[r²SCAN+rVV10] Mg2GeO4 (Imma): bulk modulus = 164 GPa [measured: Mg2GeO4 (Pnma): bulk modulus = 124.6 GPa (powder, synchrotron XRD in a diamond-anvil cell)]
[r²SCAN+rVV10] Ba3GeI2 (C2/m): bulk modulus = 22 GPa
[r²SCAN] ScTi36Si17N18 (P-6m2): bulk modulus = 189 GPa
[r²SCAN] TaRh2 (Pnma): bulk modulus = 255 GPa
[r²SCAN] Cu2ZnSnSe3S (P1): bulk modulus = 67 GPa
[r²SCAN] Lu2MoO6 (C2/c): bulk modulus = 138 GPa
[r²SCAN+rVV10] Y4Bi3Sb (Pm-3m): bulk modulus = 62 GPa
[r²SCAN] HfMoC2 (P63/mmc): bulk modulus = 305 GPa
[r²SCAN] CaAlGeN3 (Cc): bulk modulus = 165 GPa
[r²SCAN] ZnAlON (Pca21): bulk modulus = 177 GPa
[r²SCAN] Sc5Hf6N12 (C2/m): bulk modulus = 235 GPa
[r²SCAN] Sn3Si2O(PO4)6 (R-3): bulk modulus = 62 GPa
[r²SCAN] FeAl (R-3m): bulk modulus = 134 GPa [measured: FeAl (Pm-3m): bulk modulus = 138 GPa (298 K, isothermal)]
[r²SCAN] BaTmCuS3 (Cmcm): bulk modulus = 61 GPa
[r²SCAN] K3BiS3 (P213): bulk modulus = 17 GPa
[r²SCAN+rVV10] KTa14Si14N35 (P-6): bulk modulus = 94 GPa
[GGA-PBEsol] TiRe (Pm-3m): bulk modulus = 246 GPa
[r²SCAN] CuAl3PN5 (P21): bulk modulus = 214 GPa
[r²SCAN] Cr2VBO6 (P21/c): bulk modulus = 211 GPa
[r²SCAN] ZrIrAu (Cmcm): bulk modulus = 171 GPa
[r²SCAN+rVV10] SiTe2 (I-42d): bulk modulus = 20 GPa
[r²SCAN+rVV10] Y2ZnSe4 (P63mc): bulk modulus = 62 GPa
[r²SCAN] HfTiC2 (P4/mmm): bulk modulus = 247 GPa
[r²SCAN+U+rVV10] Cu10Al11SiO23(OH) (Pm): bulk modulus = 137 GPa
[r²SCAN] MgHf3Zn2Al18 (Pmmm): bulk modulus = 99 GPa
[r²SCAN] CaMgTiO4 (Pnma): bulk modulus = 103 GPa
[r²SCAN+rVV10] NdRuSi (P4/nmm): bulk modulus = 92 GPa
[GGA-PBEsol] K2Sc6Te9 (P-62m): bulk modulus = 32 GPa
[r²SCAN] CsCa2W2ReO12 (C2/c): bulk modulus = 46 GPa
[r²SCAN] Ce2N (R-3m): bulk modulus = 39 GPa
[r²SCAN] Ti7Pd11In2 (P4/mmm): bulk modulus = 157 GPa
[r²SCAN] NiInRh2O6 (R3): bulk modulus = 198 GPa